- RhPdCuSn in I-4m2, #119: r2SCAN meta-GGA volume 14.9 Å³ per atom
- USiS in P4/nmm, #129: r2SCAN meta-GGA volume 20.3 Å³ per atom [measured: volume 19.59 Å³/atom (diffraction)]
- Sc<sub>2</sub>Pd<sub>2</sub>Pb in P4/mbm, #127: DFT (PBEsol) volume 19.0 Å³ per atom
- NiO2 in P42/mnm: r2SCAN meta-GGA volume 8.7 Å³ per atom
- βII-Li<sub>2</sub>ZnSiO<sub>4</sub>: r2SCAN meta-GGA volume 10.1 Å³ per atom
- KIrP in P4/nmm, #129: r2SCAN+rVV10 volume 26.7 Å³ per atom
- CsSmS<sub>2</sub> in R-3m, #166: r2SCAN+rVV10 volume 30.0 Å³ per atom
- ReRh<sub>2</sub>Ir in Cmcm, #63: r2SCAN meta-GGA volume 14.0 Å³ per atom
- sulvanite Cu<sub>3</sub>NbSe<sub>4</sub> in P-43m, #215: r2SCAN meta-GGA volume 22.7 Å³ per atom
- Li2PbCl6 in P312: r2SCAN+rVV10 volume 22.4 Å³ per atom
- PaAl<sub>4</sub> in Imma, #74: BEEF-vdW volume 19.2 Å³ per atom
- ZrTiTe<sub>4</sub> in P2/m, #10: r2SCAN+rVV10 volume 29.1 Å³ per atom
- Heusler YPd<sub>2</sub>In: DFT (PBE) volume 19.7 Å³ per atom
- LaRuSi3 in I4mm: r2SCAN meta-GGA volume 18.1 Å³ per atom
- LiRe<sub>2</sub>Al<sub>3</sub> in P4/mmm, #123: r2SCAN+rVV10 volume 14.3 Å³ per atom
- BaSiAs<sub>2</sub> in C2/m, #12: r2SCAN meta-GGA volume 28.3 Å³ per atom
- Zr2N2Se in P-3m1: r2SCAN meta-GGA volume 15.4 Å³ per atom
- Ca<sub>3</sub>Y<sub>2</sub>O<sub>6</sub> in C2/m, #12: r2SCAN meta-GGA volume 15.0 Å³ per atom
- CsLiIr<sub>4</sub>Si<sub>4</sub> in P4/mmm, #123: DFT (PBE) volume 20.3 Å³ per atom
- Mg<sub>2</sub>Cu<sub>2</sub>GaAl in Ama2, #40: r2SCAN meta-GGA volume 15.3 Å³ per atom
- PbMgCl<sub>6</sub> in R3, #146: r2SCAN+rVV10 volume 26.0 Å³ per atom
- Cd(IO<sub>3</sub>)<sub>2</sub> in Cmc2<sub>1</sub>, #36: r2SCAN+rVV10 volume 14.7 Å³ per atom [measured: Cd(IO3)2 (P212121): volume 15.86 Å³/atom (diffraction)]